First-principles data

* SrRu2Pb2 (I4/mmm): HSE06 calculated band-gap energy 0.0 eV
* C₁₀H₈Cl₂AgI₂N₂ (P1̄): rVV10 mean atomic volume 14 Å3/atom
* Li2SrCrO4 (I-42m): r2SCAN mean atomic volume 12 Å3/atom
* MgZn2SSe2 (Imm2): PBEsol Debye temperature from elastic constants 280.7 K
* ordered Sn₀.₅Si₀.₅C₃ (Amm2), +2% strain applied along the [010] axis: rev-vdW-DF2 (remark: doubtful: the k-mesh, or the interpolation on it, may be too coarse) R(589 nm) 18.52 %, 589 nm refractive index 2.117, optical constant k at λ = 589 nm 0.823
* Ba3Pd2P4 (C2/m): r2SCAN formation energy per atom -1.1 eV per atom
* Tl₂PtF₆ (P3̄m1), [11̄00] axis strained by +3%, remaining dimensions unchanged: r2SCANh calculated band-gap energy 3.6 eV
* NiFe₃ (Pm3̄n): PBEsol ρ_calc 8.371 g/cm3, mean nearest-neighbour distance 2.305 Å, cell length a 4.477 Å, mean Fe-site bond distance (CN = 14) 2.602 Å
* Sc4SbTe3 (Pmmm): HSE06 calculated band-gap energy 0.0 eV
* fcc Cu: r2SCAN compression modulus 162 GPa [experiment: bulk modulus 131 GPa (approximate)]
* Ge2Bi2Se5, sheet: PBEsol electron band mass 0.11 m₀
* Mn₂TmGe₂ (I4/mmm), (110) in-plane biaxial strain of -3%: PBEsol cell length a 3.858 Å, unit-cell edge length c 10.36 Å, ρ_calc 9.140 g/cm3, mean nearest-neighbour distance 2.474 Å, min. Mn–1NN distance 2.359 Å, distance from Mn to its farthest first-shell neighbor 2.359 Å [experiment: unstrained Mn2TmGe2 (I4/mmm): a = 3.954, c = 10.823 Å (polycrystal, 300 K, powder X-ray diffraction)]
* VCrPt14 (Imm2): SevenNet-0 (machine-learned potential) modulus of rigidity (Hill average) 46.59 GPa, Young's modulus (Voigt–Reuss–Hill average) 131.6 GPa, Hill-averaged Poisson ratio 0.412, isotropic aggregate VP 4.031 km/s, aggregate shear-wave velocity VS 1.558 km/s, Debye temperature from elastic constants 211.8 K
* In₂BaO₄ (R3̄m), in the unit cell of BaBi₂O₄: r2SCAN+D3(BJ) elastic stiffness coefficient c33 136.1 GPa, elastic stiffness coefficient c44 26.00 GPa, Hill-averaged Poisson ratio 0.204
* CrCu₂SiSe₄ (Pmn2₁), (100) in-plane biaxial strain of +1.2%: PET-OMat-S (machine-learned potential) mean atomic volume 22 Å3/atom
* Fe2NiB (I-4), +0.5% uniaxial strain along [001]: r2SCAN mean atomic volume 10 Å3/atom
* Be2ZnS2Se (Cmc21): r2SCANh calculated band-gap energy 4.2 eV
* InPt₂Cr (P4/mmm), (001) in-plane biaxial strain of -2.4%: LDA maximum site-projected spin moment 3.273 μB
* NbMoGa6 (P4/mmm): LDA average DOS within approximately ±0.2 eV of the Fermi level 0.478 states/eV per atom, spin polarization P close to the Fermi level 12.60 %, maximum site-projected spin moment 0.205 μB
* IrPtGeSi (Pm), (010) in-plane biaxial strain of +1.5%: r2SCAN average DOS within approximately ±0.2 eV of the Fermi level 0.173 states/eV per atom, elastic strain energy 6.780 meV/atom, mean in-plane normal stress in the tension-positive convention 4.656 GPa
* GaZnPdIr₂FeTi₂ (I2₁2₁2₁), +2.4% strain applied along the [100] axis: PBEsol distance from Zn to its farthest first-shell neighbor 3.246 Å, mean transverse strain ε_trans -1.036 %
* Pb2TiSnO6 (Fm-3m): r2SCAN+rVV10 directional harmonic mean hole mass ⟨1/mh*⟩⁻¹ 0.557 m₀
* Sr2CrTaO6 (P4/mbm), spins ferromagnetic: TASK maximum site-projected spin moment 2.925 μB
* Sr2CdGeN (P21/m), on the lattice of Sr2ZnGeN: HSE12s average DOS within approximately ±0.2 eV of the Fermi level 0.330 states/eV per atom